Q: What does r2SCAN+SOC give for Ba4SbAs (P4/mmm) (on the lattice of Sr4SbAs)?
A: The DOS within ~0.2 eV of E_F is 0.539 states/eV per atom.

Q: What does rVV10 give for PtAlO2 (R-3m)?
A: The DOS within ~0.2 eV of E_F is 0.158 states/eV per atom and the mean Fermi velocity ⟨v_F⟩ is 7.031 10⁵ m/s.

Q: What does HSE06 hybrid DFT give for BaAgO2 (Cmmm) (lattice fixed to that of SrAgO2)?
A: The DOS within ~0.2 eV of E_F is 0.121 states/eV per atom.

Q: What does DFT-LDA give for Li2Ga (Cmcm)?
A: The DOS within ~0.2 eV of E_F is 0.229 states/eV per atom.

Q: What does rMS-RPBEl give for BaIr2B2 (Fddd)?
A: The DOS within ~0.2 eV of E_F is 0.219 states/eV per atom.

Task: estimate the WC result for CdZn2Ga (P4/mmm).
Answer: DOS within ~0.2 eV of E_F 0.262 states/eV per atom

Q: What does HSE06 hybrid DFT give for Hf4Nb4AlIn (Cmmm)?
A: The DOS within ~0.2 eV of E_F is 0.732 states/eV per atom.

Task: estimate the DFT (PBEsol) result for fcc iridium (Fm-3m) (-0.75% strain applied along the [111] axis).
Answer: DOS within ~0.2 eV of E_F 0.907 states/eV per atom, mean Fermi velocity ⟨v_F⟩ 7.935 10⁵ m/s, directionally averaged bare plasma frequency 10.73 eV, intraband plasma energy for polarisation parallel to the basal plane 10.75 eV, Drude plasma frequency for light polarized along c 10.71 eV and ρ_0λ averaged over transport directions 3.698 10⁻¹⁶ Ω m²
Experiment gives Ir (Fm-3m) a product of resistivity and mean free path of 3.8 10⁻¹⁶ Ω m² (film, 295 K, by Fuchs' model, Fuchs-Sondheimer fit of resistivity against thickness).

Task: estimate the r2SCAN+D3(BJ)-ATM+SOC result for BaSrGaGe (Amm2).
Answer: DOS within ~0.2 eV of E_F 0.465 states/eV per atom and mean Fermi velocity ⟨v_F⟩ 2.975 10⁵ m/s

Q: What does MS2 give for Ca3PdAg2 (P4/mmm) (remark: doubtful)?
A: The DOS within ~0.2 eV of E_F is 0.500 states/eV per atom.

Task: estimate the mBEEF result for ordered Hf0.5Zr0.5N (Pmma).
Answer: DOS within ~0.2 eV of E_F 0.264 states/eV per atom

Q: What does DFT-LDA give for Au5AgZn (P4/mmm)?
A: The DOS within ~0.2 eV of E_F is 0.267 states/eV per atom.

Task: estimate the r2SCAN+SOC result for Au2Pd2SnSb (R3m).
Answer: DOS within ~0.2 eV of E_F 0.382 states/eV per atom

Task: estimate the HSE06 hybrid DFT result for Ti4AuSiN2 (P-6m2).
Answer: DOS within ~0.2 eV of E_F 0.307 states/eV per atom, G_Hill 98.60 GPa, isotropic Young's modulus in the Voigt–Reuss–Hill (VRH) scheme 254.1 GPa, C11 313.6 GPa, C12 142.0 GPa and C13 133.6 GPa

Task: estimate the vdW-DF result for TaW4Ru (Cmm2).
Answer: DOS within ~0.2 eV of E_F 0.825 states/eV per atom

Task: estimate the r2SCAN+D3(BJ) result for LiS8 (C2/m).
Answer: DOS within ~0.2 eV of E_F 0.268 states/eV per atom

Task: estimate the HSE06 hybrid DFT result for In3BN2P2 (P-4m2) ((001) biaxial strain, ε_∥ = +1.5%, ε_⊥ = 0).
Answer: DOS within ~0.2 eV of E_F 0.052 states/eV per atom, E_strained − E_unstrained 5.790 meV per atom and average in-plane stress (σ_xx + σ_yy)/2 (tensile > 0) 3.623 GPa

Q: What does vdW-DF2 give for NiAgCu2 (P4mm) (remark: doubtful: it relaxed to a cell whose proportions differ from the given one's by over 8%)?
A: The DOS within ~0.2 eV of E_F is 0.469 states/eV per atom and the mean Fermi velocity ⟨v_F⟩ is 5.150 10⁵ m/s.

Task: estimate the revTPSS result for ordered W0.75Mo0.25C (P-6m2).
Answer: DOS within ~0.2 eV of E_F 0.161 states/eV per atom

Q: What does TASK give for HfAl2Mn3 (P4/mmm) (shear strain of +3.6% between the [100] and [001] directions)?
A: The DOS within ~0.2 eV of E_F is 0.554 states/eV per atom, the spin polarisation near the Fermi level is -40.00 % and the largest on-site spin moment is 3.703 Bohr magnetons.

Q: What does DFT (PBEsol) give for Ti2Cd (I4/mmm)?
A: The DOS within ~0.2 eV of E_F is 0.648 states/eV per atom and the mean Fermi velocity ⟨v_F⟩ is 2.867 10⁵ m/s.

Q: What does DFT (PBEsol) give for ordered Sn0.125Si0.875 (R3m) (lattice fixed to that of GeSi7)?
A: The DOS within ~0.2 eV of E_F is 0.111 states/eV per atom.

Q: What does DFT (PBEsol) give for Mo2Ir (P-6m2)?
A: The DOS within ~0.2 eV of E_F is 0.856 states/eV per atom.

Task: estimate the vdW-DF3-opt2 result for SrLaPd2As2 (P-3m1).
Answer: DOS within ~0.2 eV of E_F 0.286 states/eV per atom